Computed values

Q: What does DFT (r2SCAN) give for TaVC2 (space group R-3m)?
A: The formation enthalpy is -0.6 eV atom⁻¹.

Q: What does DFT (r2SCAN) give for BaZnAs2O7 (space group P2_1/c)?
A: The average volume per atom is 15 A^3/atom.
When BaZnAs2O7 (P21/c) is measured, the volume is 14.57 Å³/atom (293 K, diffraction).

Task: estimate the DFT (r2SCAN) result for the point defect O_i in Sc2Zr3N4 (space group P-3m1) (remark: with one N atom pushed out of its site, with the framework broken).
Answer: binding energy for single-O insertion 6.13 eV

Task: estimate the DFT (r2SCAN) result for the (0001) face of ScMoSi (space group P-62m).
Answer: surface energy per unit area 2.0 J/m^2

Task: estimate the r2SCAN+rVV10 result for the (010) face of Cs2Hg3Se4 (space group Ibam).
Answer: ionization energy 5.0 eV

Task: estimate the DFT (r2SCAN) result for In2(TeO3)3 (space group Pnma).
Answer: bulk modulus B_0 62 GPa

Q: What does the study of a defect (r2SCAN, against HSE06's band edges) give for the point defect C_i in Cu6Zn3Sn3Se4S8 (space group Cm)?
A: The defect formation energy E_f (E_F at midgap, most favorable chemical potentials) is 3.79 eV and the ΔE_f of the interstitial (E_F at mid-gap, μ of the pure element) is 3.79 eV.

Q: What does DFT (r2SCAN) give for pyrochlore Pr2Hf2O7?
A: The ρ is 8.09 g cm⁻³ and the energy relative to competing phases is -67 meV per atom.

Task: estimate the RPBE result for the (010) surface of LaP2 (space group Cc).
Answer: DFT-RPBE OH adsorption energy -1.46 eV, DFT-RPBE CO adsorption energy -0.62 eV and OH adsorption energy minus CO adsorption energy using the RPBE functional -0.84 eV

Q: What does DFT (r2SCAN) give for SrCu4Si (space group Cmmm)?
A: The formation enthalpy is -0.2 eV atom⁻¹.

Task: estimate the r2SCAN+rVV10 result for Na3ErBr6 (space group P2_1/c) (remark: 4f moments left out).
Answer: net spin moment 0.0 Bohr magnetons per atom

Q: What does DFT (r2SCAN) give for Ti2Ir6B (space group Fm-3m)?
A: The formation enthalpy is -0.8 eV atom⁻¹.